When a sheet of GeSe6Sn2 (+3% in-plane biaxial strain) is calculated with DFT-PBEsol, the electron affinity is 5.55 eV.
When Ta2O5 (Cmmm) (at 5 GPa) is calculated with DFT-PBEsol (remark: without LO-TO splitting), the highest zone-center phonon frequency is 891 cm⁻¹.
We ran DFT-PBEsol on a sheet of SeTeV (in-plane uniaxial ε = +3%, ⊥ shortest lattice translation) and found that its mean distance to the nearest neighbour is 2.543 Å, its height between the outermost atoms is 3.300 Å, its shortest distance from V to its first shell of neighbours is 2.466 Å, its longest distance from V to its first shell of neighbours is 2.717 Å and its transverse strain in the plane is -0.920 %.
We ran RPBE on GeHf2 (I4/mcm) ((001)-plane biaxial strain: +1%) and found that its density of states within about 0.2 eV of the Fermi level is 0.390 states/eV per atom.
When O2Si (Fd-3m) is measured, the volume is 15.04 Å³/atom (diffraction). When ideal β-cristobalite O2Si is calculated with PET-OMAD-S+D3(BJ) (machine-learned potential), the volume is 17.0 Å³ per atom.
When cubic perovskite O3PbSn is calculated with DFT (LDA) (remark: doubtful), the hole mass (harmonic mean over directions) is 1.397 m_e.
When ordered In0.5Al0.5P0.5Sb0.5 (Pmm2) ((001)-plane biaxial strain: +2%) is calculated with DFT-PBE, the lattice constant a is 4.331 Å, the lattice constant b is 4.401 Å, the lattice constant c is 5.947 Å, the density is 4.314 g/cm³, the mean distance to the nearest neighbour is 2.567 Å and the shortest distance from Sb to its first shell of neighbours is 2.671 Å.
When Al2Co8NbTi (P3m1) is calculated with DFT-r2SCAN (remark: doubtful), the density of states within about 0.4 eV of the Fermi level is 0.924 states/eV per atom, the spin polarisation near the Fermi level is -41.72 % and the largest spin moment on one atom is 1.646 μB.
We ran rSCAN on ordered Cd0.5Hg0.5Se0.5Te0.5 (R3m) and found that its volume is 32.3 Å³ per atom.
When Ca2In2NiRh (P2_1/m) is calculated with DFT-PBE, the volume is 21.8 Å³ per atom.
When BaTl2 (P6/mmm) is calculated with PBE+D3(BJ) (remark: doubtful: it relaxed to a cell whose proportions differ from the given one's by over 8%), the density of states within about 0.2 eV of the Fermi level is 0.806 states/eV per atom and the mean Fermi velocity is 5.630 10⁵ m/s.
We ran DFT-r2SCAN on H2LiMg (P4/mmm) and found that its density of states within about 0.2 eV of the Fermi level is 0.199 states/eV per atom and its mean Fermi velocity is 6.686 10⁵ m/s.